{"formula": "AuCoS2", "sg": "P6_3/mmc, No. 194", "xc": "HSE06 hybrid DFT", "calculated band gap [eV]": 1.23}
{"formula": "NiPt6In", "sg": "P4/mmm, No. 123", "xc": "r2SCAN meta-GGA", "DOS within ~0.2 eV of EF [states/eV per atom]": 1.203}
{"formula": "CdPb3SSe3", "sg": "Amm2", "case": "Amm2 order", "xc": "GGA-PBEsol", "volume [A^3/atom]": 26.4}
{"formula": "Sn2GeSe6", "case": "sheet, -1% biaxial strain in its plane", "xc": "r2SCAN meta-GGA", "electron affinity [eV]": 5.42}
{"formula": "ordered GeSe0.25Te0.75", "sg": "Cm, No. 8", "xc": "GGA-PBEsol", "E_f [eV per atom]": -0.14}
{"formula": "ZrCo2P2", "sg": "I4/mmm", "xc": "PBEsol+SOC", "DOS within ~0.2 eV of EF [states/eV per atom]": 0.487, "largest atomic spin magnetic moment [μ_B]": 0.479, "maximum on-site orbital magnetic moment (absolute value) [μ_B]": 0.018}
{"formula": "LiBSe2", "sg": "I-42d", "xc": "PET-OMat-S (machine-learned potential)", "elastic stiffness coefficient c44 [GPa]": 37.51, "Hill-averaged Poisson ratio": 0.291, "longitudinal wave velocity of the polycrystalline aggregate [km/s]": 4.650, "S-wave velocity of the polycrystalline material [km/s]": 2.524, "elastic-constant Debye temperature TD [K]": 319.6}
{"formula": "NaCu3ZrSe2S2", "sg": "Cmm2", "xc": "r2SCAN meta-GGA", "absorption edge at α = 10 μm⁻¹ [eV]": 2.804, "optical reflectance for 589 nm light [%]": 25.18, "n(589 nm)": 3.008, "extinction coefficient at 589 nm": 0.126, "n(193 nm)": 2.114, "extinction coefficient at 193 nm": 1.485}
{"formula": "Cd7SSe4Te2", "sg": "R-3m, No. 166", "xc": "r2SCAN meta-GGA", "DOS within ~0.4 eV of EF [states/eV per atom]": 0.169}
{"formula": "Sc2N3", "sg": "P-3m1", "xc": "HSE06 hybrid DFT", "calculated band gap [eV]": 0.00}
{"formula": "rutile tantalum(IV) oxide", "sg": "P4_2/mnm, No. 136", "xc": "GGA-PBEsol", "volume [A^3/atom]": 11.6, "observed": "TaO2 (I41/a): volume = 11.31 Å³/atom (diffraction)"}
{"formula": "BaCaAu2As2", "sg": "P-3m1, No. 164", "xc": "PET-OMat-S (machine-learned potential)", "elastic stiffness coefficient c44 [GPa]": 23.51, "Hill-averaged Poisson ratio": 0.284, "longitudinal wave velocity of the polycrystalline aggregate [km/s]": 3.493, "S-wave velocity of the polycrystalline material [km/s]": 1.918, "elastic-constant Debye temperature TD [K]": 216.3}
{"formula": "In3Al2P3As2", "sg": "R3m", "case": "at 2 GPa", "xc": "GGA-PBEsol", "directional harmonic mean hole mass ⟨1/mh*⟩⁻¹ [m₀]": 0.185}
{"formula": "Li2SrGeS3Se", "sg": "Cm", "xc": "PET-OMat-S (machine-learned potential)", "remark": "without LO-TO splitting", "highest optical phonon frequency at Γ [cm^-1]": 376}
{"formula": "Ti5Ni3", "sg": "Im-3m, No. 229", "xc": "PET-OMat-S (machine-learned potential)", "E_f [eV per atom]": -0.25}
{"formula": "Mo2WGe2", "sg": "P4/mbm, No. 127", "case": "at the lattice parameters of Ti2WGe2", "xc": "r2SCAN meta-GGA", "mean nearest-neighbour distance [Å]": 2.572, "average nearest-neighbor distance at the 6-coordinate Mo site [Å]": 2.628}
{"formula": "Ti3VCrN5", "sg": "R3m, No. 160", "case": "+2% biaxial strain parallel to (0001)", "xc": "GGA-PBEsol", "magnetic moment [μB/atom]": 0.19}
{"formula": "AgBiTe2 (silver bismuth ditelluride)", "sg": "R-3m, No. 166", "case": "R-3m symmetry prior to optimization", "xc": "r2SCAN meta-GGA", "E_f [eV per atom]": -0.18}
{"formula": "ordered MgSe0.125Te0.875", "sg": "Fmm2, No. 42", "xc": "r2SCAN meta-GGA", "electron effective mass m* [m₀]": 0.22}
{"formula": "CsAuTeSe2", "sg": "C2/c", "xc": "GGA-PBEsol", "E_f [eV per atom]": -0.46}
{"formula": "ScMn2Al5", "sg": "I4/mmm", "case": "+1.6% biaxial strain in the (001) plane", "xc": "r2SCAN meta-GGA", "magnetic moment [μB/atom]": 0.00}
{"formula": "AuCuIn2Sb4", "sg": "P3m1, No. 156", "xc": "PET-MAD-S 1.6 (machine-learned potential)", "remark": "without LO-TO splitting", "highest optical phonon frequency at Γ [cm^-1]": 143}
{"formula": "CaLaGaGe", "sg": "Amm2, No. 38", "xc": "vdW-DF3-opt1", "volume [A^3/atom]": 25.5}
{"formula": "SrB2O3F2", "sg": "P31m, No. 157", "xc": "HSE06 hybrid DFT", "calculated band gap [eV]": 9.42}